β-Ga2O3(100) slab, t_film = 17.9 Å / PBE0@PBE / calculated band-gap energy: 4.71 eV; vs measured: bulk Ga2O3 (β, C2/m): optical gap = 4.7 eV (single crystal, (100) face, UV transmission)
C14 YOs2(10-10) slab, t_film = 9.1 Å / PBEsol / calculated band-gap energy: 0.00 eV; vs measured: bulk YOs2 (P63/mmc): band gap = 0 eV (a metal, no gap)
Zn2PBr (space group R3m, No. 160) / r2SCAN / calculated band-gap energy: 0.29 eV
rock-salt KF(001) slab, t_film = 8.1 Å / PBEsol / calculated band-gap energy: 5.34 eV; vs measured: bulk KF (Fm-3m): band gap = 10.8 eV
Ga3AlN4 (space group Cm) / PBE0@PBE / calculated band-gap energy: 4.58 eV; vs measured: Al0.25Ga0.75N (alloy, amorphous): optical gap = 4.1 eV (film, from transmission cutoff near 300 nm, UV-visible transmission)
La3ScO6 (space group R3, No. 146) / r2SCAN / calculated band-gap energy: 4.53 eV
zinc-blende SiGe (space group F-43m), (110) surface, 13.7 Å film, hydrogen-capped / HSE06@PBE / calculated band-gap energy: 1.50 eV; vs measured: Si0.5Ge0.5 (alloy, amorphous): optical gap = 1.45 eV (film, hydrogenated a-Si,Ge:H, about 50 at.% Ge, glow discharge, Tauc plot)
rock-salt BaSe(001) slab, t_film = 9.9 Å / HSE06+D3(BJ) / calculated band-gap energy: 2.75 eV; vs measured: bulk BaSe (NaCl type, Fm-3m): band gap = 3.42 eV (single crystal, 2 K, indirect, X conduction band to Gamma valence band)
β-CsCl / PBEsol0 / calculated band-gap energy: 6.90 eV; vs measured: CsCl (Pm-3m): band gap = 8.0 eV
MnFe(110) slab (space group Pm-3m, No. 221), t_film = 3.9 Å / LDA (remark: doubtful) / calculated band-gap energy: 0.00 eV
WMoO6 (space group Pmc21), sheet, 1 layer / PBEsol / calculated band-gap energy: 1.01 eV
AlBN2(11-20) slab (space group P3m1, No. 156), t_film = 10.0 Å / HSE06@PBE / calculated band-gap energy: 3.74 eV
LiBiI4 (space group Imma, No. 74) / PBEsol / calculated band-gap energy: 1.57 eV
GeSSe (space group P3m1, No. 156), atomically thin sheet, N = 2 layers / LDA / calculated band-gap energy: 0.00 eV
Pb2P2S7(001) slab (space group C2, No. 5), t_film = 7.3 Å / PW91 / calculated band-gap energy: 2.06 eV
matlockite-type SrFCl / PBE / calculated band-gap energy: 5.95 eV
ordered Sc0.5In0.5N, (010)-oriented film, about 9 Å thick, with yttrium in place of the outermost scandium / HSE06 / calculated band-gap energy: 2.29 eV
O3I (space group P-1, No. 2), atomically thin sheet, N = 2 layers / PBE+D3(BJ) / calculated band-gap energy: 1.84 eV
brookite (TiO2), (010) face, t_film = 4.6 Å / HSE06 / calculated band-gap energy: 5.07 eV; vs measured: bulk TiO2 (brookite, Pbca): band gap = 3.1 eV
InAlCTe(11-20) slab (space group R3m, No. 160), t_film = 7.2 Å / PBE / calculated band-gap energy: 0.67 eV
ordered GaSb0.25P0.75 (space group P-43m, No. 215) / r2SCAN / calculated band-gap energy: 0.73 eV
Al2Si2O7 (space group C2/c, No. 15) / PBEsol / calculated band-gap energy: 5.10 eV
orthorhombic MgSiN2 / PBE0@PBE / calculated band-gap energy: 6.39 eV; vs measured: band gap = 5.6 eV (wurtzite-type superstructure, orthorhombic, powder, X-ray absorption and emission spectroscopy)
PbO (space group Pmn21), sheet, 2 layers / HSE06@PBE / calculated band-gap energy: 2.93 eV; vs measured: bulk PbO (phase not stated): band gap = 1.9 eV (298 K)